First-principles data

Ga$_4$PAsSb$_2$ [R3m], at 4.5 gigapascals / r²SCAN+rVV10 / cell volume per atom 23 Å³ per atom
RhAsS [Pmn21] / DFT-PBEsol / cell volume per atom 16 Å³ per atom
Rb$_2$ZrBr$_6$ [I4/m] / DFT (LDA) / cell volume per atom 31 Å³ per atom
SiGe$_8$C [R3m] / SCAN+rVV10 / cell volume per atom 20 Å³ per atom
La2InGe3Al4 [Amm2] / MACE-MPA-0 (machine-learned potential) / cell volume per atom 22 Å³ per atom
Hf$_3$TiS$_8$ [C2/m] / AM05 / cell volume per atom 21 Å³ per atom
MgNi2Si2 [I4/mmm] / DFT (LDA) / cell volume per atom 13 Å³ per atom
YAgSSe [Cmm2] / r²SCAN+SOC / cell volume per atom 23 Å³ per atom
In$_2$Al$_2$PAs$_3$ [Cm] / DFT-PBEsol / cell volume per atom 25 Å³ per atom
Ba$_2$TaSnO$_6$ [P4/mmm] / r²SCAN+SOC / cell volume per atom 14 Å³ per atom
BiSbTe$_3$ [P2/m], at 1.5 gigapascals / rVV10 / cell volume per atom 34 Å³ per atom
TiV$_2$MoO$_6$ [R3], +1.2% isotropic strain within the (11-20) plane / DFT-r2SCAN (remark: doubtful) / cell volume per atom 11 Å³ per atom
Zr$_6$NiGa$_2$ [P-62m], at 6 gigapascals / DFT-PBEsol / cell volume per atom 18 Å³ per atom
Na$_2$BaP$_2$ [I4/mmm] / DFT (LDA) / cell volume per atom 23 Å³ per atom
NiRe2O8 [P-3m1], +3% biaxial strain in the (0001) plane / r²SCAN+rVV10 (remark: doubtful) / cell volume per atom 15 Å³ per atom
PbZnTe$_2$ [P3m1] / DFT (LDA) / cell volume per atom 32 Å³ per atom
NbSe$_2$ [P6$_3$/mmc] / DFT-PBEsol / cell volume per atom 24 Å³ per atom [measured: volume 21.44 Å³/atom (diffraction)]
Nb$_8$Cu [I4/mmm] / DFT-HSE06 / cell volume per atom 17 Å³ per atom
CsRbBr2F2 [I4mm], at 4 GPa / optPBE-vdW / cell volume per atom 26 Å³ per atom
SiGe$_4$C [P3m1], uniaxial [1-100] strain of +1.5% / DFT (LDA) / cell volume per atom 18 Å³ per atom
Rh$_3$Zn$_2$Sb [P-3m1] / PET-OMat-S (machine-learned potential) / cell volume per atom 15 Å³ per atom
MoCo2B2 [I4/mmm] / r²SCAN+rVV10 / cell volume per atom 9 Å³ per atom
plattnerite (PbO$_2$), +2.4% isotropic strain within the (100) plane / PET-OMAD-S (machine-learned potential) / cell volume per atom 14 Å³ per atom [measured: unstrained PbO2 (P42/mnm): volume 13.88 Å³/atom (diffraction)]
Sr$_2$MgAlIn$_2$ [Cm] / PET-OMAD-S (machine-learned potential) / cell volume per atom 28 Å³ per atom
FeP [Cmcm] / PET-MAD-S 1.6 (machine-learned potential) / cell volume per atom 11 Å³ per atom [measured: FeP (Pna21): volume 11.65 Å³/atom (diffraction)]
B4As3P [Cm] / DFT-HSE06 / cell volume per atom 13 Å³ per atom
tetragonal BiOBr [P4/nmm] / rVV10 / cell volume per atom 22 Å³ per atom [measured: volume 20.64 Å³/atom (diffraction)]
Sn2AsTe [R-3m] / DFT-HSE06 / cell volume per atom 27 Å³ per atom
PdAuIn$_2$ [Immm] / DFT-HSE06 / cell volume per atom 19 Å³ per atom
YHfCu$_4$ [P4/mmm] / DFT-PBEsol / cell volume per atom 16 Å³ per atom
ZrPt2O6 [P-31m] / PET-OMat-S (machine-learned potential) / cell volume per atom 12 Å³ per atom
Ta$_8$Al [I4/mmm], -0.5% isotropic strain within the (001) plane / DFT-HSE06 / cell volume per atom 18 Å³ per atom